Crystal  Symmetry  Case  Functional  Remark  Result  measured
In3GaAs2P2  Amm2  -  GW (G₀W₀@PBE)  -  computed band gap 0.66 eV  -
ZnTiAs2S8  C2  sheet, 2 layers  r²SCAN+D3(BJ)  -  ⟨d_NN⟩ 2.197 angstrom; out-of-plane distance between the outermost atoms 10.00 angstrom; average layer spacing d_avg 6.136 angstrom  -
Al2B2N2AsP  P-6m2, #187  Se_P center, 1 in 4  PBE+D4  doubtful: it includes the strain energy of another functional's geometry  substitution energy E_sub 1.49 eV  -
Al2Cu3Ni3  P-4m2, #115  -  r²SCAN  -  D(E) averaged from about 0.4 eV below to about 0.4 eV above E_F 0.361 states/eV per atom  -
InKTe2  I4/mcm, #140  -  r²SCAN  -  cell length a 8.734 angstrom; c lattice constant 7.391 angstrom; mass density 4.819 g/cm3; ⟨d_NN⟩ 3.049 angstrom; average distance d_avg from K to the 10 nearest atoms 3.715 angstrom  a = 8.52, c = 7.39 Å
vaesite (NiS2)  -  (001)-oriented surface, 5.5 Å film  r²SCAN  doubtful  D(E) averaged from about 0.2 eV below to about 0.2 eV above E_F 0.379 states/eV per atom  -
SiGeO4  P-4m2, #115  neutral V_Si center, 24-atom cell  rev-vdW-DF2  -  average outward movement of the atoms coordinating the defect site -0.093 angstrom; maximum change in position of a host atom 0.259 angstrom  -
hexagonal close-packed Al(0001) surface  -  7.0 Å film  GGA-PBE  doubtful  D(E) averaged from about 0.2 eV below to about 0.2 eV above E_F 0.306 states/eV per atom  -
InAl3Co2Mn2  Fmmm, #69  -  DFT-LDA  doubtful: it includes the strain energy of another functional's geometry  ΔE_mix vs. P4/mmm MnCoAl2 and P4/mmm MnCoIn2 83.60 meV/atom  -
PdAu  R-3m  (11-20) surface, 5.7 Å film  GGA-PBE  -  E_surf 1.27 J/m2  -
Rh6MgAs4  P-6m2, #187  Ni_Rh center (4-fold site), 1 in 18  r²SCAN  -  D(E) averaged from about 0.4 eV below to about 0.4 eV above E_F 0.458 states/eV per atom  -
Al5Ta3  Pmmm, #47  neutral V_Al center (site 2 of 4), 32-atom cell  rSCAN  -  D(E) averaged from about 0.4 eV below to about 0.4 eV above E_F 0.431 states/eV per atom  -
PtS2  -  Al_Pt center in a sheet, 25% Al  HSE  -  E_vac − E_F 6.90 eV  -
Ge3Si  P3m1  neutral Ge vacancy (site 5 of 9), 36-atom cell  GGA-PBE  -  computed electronic gap between occupied and empty levels 0.000 eV  -
ZnCdTe2  P3m1, #156  Li_Cd center, under -0.5% of biaxial strain in the (0001) plane, 11.1% Li  PBE+D3  doubtful  net magnetic moment of the simulation cell (spin only) 0.001 μB; largest atomic spin magnetic moment 0.000 μB  -
TiZr2HfO8  I-4, #82  Fe_Ti center, 1 in 4  r²SCAN  -  substitution energy E_sub 7.66 eV  -
Ga4Sb3As  P-43m, #215  -  r²SCAN  doubtful: it includes the strain energy of another functional's geometry  ΔE_mix vs. F-43m GaSb and F-43m GaAs 25.45 meV/atom  -
BaHfSbBi  R3m, #160  neutral Ba_Hf center, 28-atom cell  r²SCAN+rVV10  -  D(E) averaged from about 0.4 eV below to about 0.4 eV above E_F 0.274 states/eV per atom  -
ReWSe4  P-1, #2  -  PBE+D3(BJ)  -  volume 20.5 Å3/atom  -
InScY2N4  R-3m, #166  -  PET-OMAD-S (machine-learned potential)  -  C44 88.37 GPa; Poisson's ratio (Voigt–Reuss–Hill average) 0.248; v_L (polycrystal) 6.953 km/s; isotropic aggregate V_S 4.023 km/s; Debye temperature Θ_D from the average sound velocity 564.9 K  -
h-ScN  -  C_N center, 1 in 16  r²SCAN  -  cell length a 3.728 angstrom; c lattice constant 4.486 angstrom; ⟨d_NN⟩ (dopant site, 5-fold coordination) 2.215 angstrom; relative change in volume per atom 0.818 %  -
Ga2In3P3As2  Imm2, #44  -  PET-MAD-S 1.6 (machine-learned potential)  -  modulus of rigidity (Hill average) 34.86 GPa; Young's modulus (Voigt–Reuss–Hill average) 88.73 GPa  -
MnTi3O8  P6_3mc, #186  -  PBE+U  -  largest atomic spin magnetic moment 3.137 μB  -
In4Te3S3  P1, #1  -  r²SCANh  doubtful: it includes the strain energy of another functional's geometry  ΔE_mix vs. Imm2 In2S3 and Imm2 In2Te3 22.25 meV/atom  -